PET-OMat-S (machine-learned potential) predicts that UPS in No. 129 has a volume of 18.6 Å3/atom. Measurements on it find a volume of 19.34 Å³/atom (diffraction).
BEEF-vdW predicts that Ti6AgAu in No. 210 (2 + 2 superlattice) has a volume of 16.9 Å3/atom.
PET-OMat-S (machine-learned potential) predicts that BaSrMg6Ag4 in No. 47 (1 + 1 superlattice) has a volume of 25.4 Å3/atom.
PET-OMat-S (machine-learned potential) predicts that Sc3B in No. 166 has a volume of 20.8 Å3/atom.
r2SCAN predicts that WO2 in No. 62 has a volume of 11.9 Å3/atom. When WO2 (P21/c) is measured, the volume is 11.09 Å³/atom (diffraction).
PBEsol predicts that LaDyCo4B2C2 in No. 38 (1 + 1 superlattice) (remark: not the ground state) has a volume of 11.8 Å3/atom.
HSE06 gives Ta3Fe in No. 63 a volume of 16.1 Å3/atom.
r2SCAN gives PdPtB in No. 31 (1 + 1 superlattice) a volume of 12.9 Å3/atom.